Simulation summary

At the PET-OMat-S (machine-learned potential) level, ordered Sn₀.₅Si₂Ge₁.₅C (No. 8) (remark: without LO-TO splitting) shows a highest Γ-point phonon frequency of 706 1/cm.

According to PET-MAD-S 1.6 (machine-learned potential), Na₂NI (No. 187) has an elastic stiffness c11 of 5.34 GPa, an elastic stiffness c12 of 32.28 GPa, an elastic stiffness c13 of 5.19 GPa, an elastic stiffness c33 of 32.73 GPa and an elastic stiffness c44 of 5.05 GPa.

At the SevenNet-0 (machine-learned potential) level, WGeSi (No. 8) (+1% uniaxial strain along [010]) shows an E_strained − E_unstrained of 0.804 meV per atom and a σ (uniaxial, tension positive) of 1.768 GPa.

According to DFT (LDA), GeSi3O8 (C2/m) has a calculated minimum vertical band gap of 3.974 eV.

According to DFT-PBE, calcium tin selenide (CaSnSe₂) (No. 166) (+0.75% biaxial strain in the (11-20) plane) has a calculated minimum vertical band gap of 0.986 eV.

According to WC, ordered Nb₀.₅Ta₀.₅C (No. 123) has a V/N of 11.0 Å³ per atom.

At the MS2 level, Ca₂SnPBr₃ (No. 123) shows a V/N of 29.5 Å³ per atom.

At the optB88-vdW level, a sheet of HfZrS4 shows a harmonic mean of the directional hole effective masses of 0.256 m₀.

According to PET-OMAD-S+D3(BJ) (machine-learned potential), alpha-quartz SiO2 (P3221) (+2.4% biaxial strain in the (0001) plane) has an E_strained − E_unstrained of 3.546 meV per atom and a direction-averaged in-plane stress σip (positive for tension) of 1.875 GPa.

At the DFT-PBEsol level, ordered Ge₀.₇₅Si₀.₂₅O₂ (No. 12) (-1.6% uniaxial strain along [100]) shows an E_strained − E_unstrained of 1.504 meV per atom and a σ (uniaxial, tension positive) of -3.300 GPa.

At the MACE-MPA-0 (machine-learned potential) level, the Hf-Sn compound HfSn (No. 166) shows a formation energy of -0.21 eV atom⁻¹.

According to BLYP, L10 NiPt (No. 123) (remark: without LO-TO splitting) has a highest Γ-point phonon frequency of 226 1/cm.

According to DFT-PBEsol, TlHClF (Ima2) has a D_calc of 5.325 g/cm3, a mean nearest-neighbour distance of 1.697 Å, a length of lattice vector a of 7.445 Å, a unit-cell edge length b of 6.604 Å, a unit-cell edge length c of 6.592 Å and a mean bond length between the Tl site and its 12 nearest neighbours of 3.264 Å.

At the DFT-r2SCAN level, the Ni-Cu-Al compound NiCuAl₂ (No. 123) shows an electronic density of states near the Fermi level (within about 0.2 eV) of 0.212 states/eV per atom and an average band velocity magnitude at EF of 9.601 10⁵ m/s.

At the Tersoff (force field) level, SiC (No. 38) (+1% biaxial strain in the (001) plane) (remark: doubtful: the result may have an error that comes from the set-up or the analysis; without LO-TO splitting) shows a highest Γ-point phonon frequency of 1614 1/cm. In the lab, unstrained SiC (3-layer polytype, F-43m) shows a highest zone-centre phonon of 795 cm⁻¹ (Raman).

According to vdW-DF2, epsilon-TiH2 (I4/mmm) has a wavenumber of the lowest-lying optical phonon at the Brillouin zone centre (negative if imaginary) of 987.5 1/cm.

According to EAM (force field), Ta2W2Mo (I4mm) (+3% biaxial strain in the (001) plane, other dimensions held) has an E_strained − E_unstrained of 47.49 meV per atom and a direction-averaged in-plane stress σip (positive for tension) of 14.27 GPa.

According to DFT-PBEsol, chalcopyrite CdGeAs₂ has a length of lattice vector a of 5.951 Å, a unit-cell edge length c of 11.32 Å, a D_calc of 5.547 g/cm3 and a mean nearest-neighbour distance of 2.494 Å. As measured, it has a = 5.943, c = 11.217 Å (chalcopyrite, 298 K) and a density of 5.6 g/cm³ (chalcopyrite, pycnometric).

According to DFT-r2SCAN, the Ru-Pt compound Ru₅Pt (No. 59) (+1.5% biaxial strain in the (001) plane, other dimensions held) has a mean nearest-neighbour distance of 2.657 Å, a shortest Ru–neighbor distance in the first coordination shell of 2.614 Å and a longest center-to-vertex distance in the Ru coordination polyhedron of 2.765 Å.

At the DFT (LDA) level, Ca3Cu2O4Cl2 (I4/mmm) (+1% biaxial strain in the (001) plane) shows an E_strained − E_unstrained of 2.300 meV per atom.

According to DFT-HSE06, chromium niobium sulfide (CrNbS₄) (No. 65) (spins alternating (110) planes) has a calculated electronic band gap of 0.00 eV.

According to PET-MAD-S 1.6 (machine-learned potential), R8 Si (R-3) (+1% biaxial strain in the (0001) plane) has a wavenumber of the lowest-lying optical phonon at the Brillouin zone centre (negative if imaginary) of 147.1 1/cm.

At the SevenNet-0 (machine-learned potential) level, the Mo-Co-Ni compound Mo₂Co₃Ni₃ (No. 99) shows a formation energy of -0.13 eV atom⁻¹.

At the DFT-r2SCAN level, ordered Sr₀.₅Ca₀.₅O (No. 123) shows a calculated minimum vertical band gap of 3.859 eV.

At the PBE+D3(BJ) level, bismuth telluride (BiTe) (No. 194) (started as NiAs type) shows an electronic density of states near the Fermi level (within about 0.2 eV) of 0.604 states/eV per atom, a polycrystalline shear modulus in the Voigt-Reuss-Hill approximation of 9.19 GPa, an isotropic Young's modulus in the Voigt–Reuss–Hill (VRH) scheme of 25.96 GPa, an energy relative to the P3̄m1 phase of 153.8 meV per atom and an isotropic Poisson ratio (VRH) of 0.412.

At the SevenNet-0 (machine-learned potential) level, CaOsO₂Se (No. 123) shows a B0 of 128 GPa.

At the DFT-PBEsol level, ordered InP₀.₅As₀.₅ (No. 216) shows a V/N of 26.8 Å³ per atom.

According to MEAM (force field), the Fe-Mn compound Fe₃Mn (No. 166) has a polycrystalline shear modulus in the Voigt-Reuss-Hill approximation of 80.09 GPa, an isotropic Young's modulus in the Voigt–Reuss–Hill (VRH) scheme of 206.8 GPa, an elastic stiffness c11 of 296.2 GPa, an elastic stiffness c12 of 109.2 GPa, an elastic stiffness c13 of 88.07 GPa and an elastic stiffness c33 of 322.5 GPa.

At the DFT-r2SCAN level, sodium iron tin oxide (Na₂FeSnO₄) (No. 31) shows a total magnetic moment per atom of 0.51 Bohr magnetons per atom.

According to DFT-PBEsol, Li6NBr3 (Fm-3m) (at 4 GPa) has a calculated minimum vertical band gap of 2.532 eV.

At the SevenNet-0 (machine-learned potential) level, δ-HfN (-1% uniaxial strain along [001]) shows an E_strained − E_unstrained of 1.464 meV per atom and a σ (uniaxial, tension positive) of -4.113 GPa.

At the PBE0@PBE level, a two-dimensional crystal of NbSeSBr₂ shows a VBM depth below vacuum of 5.94 eV.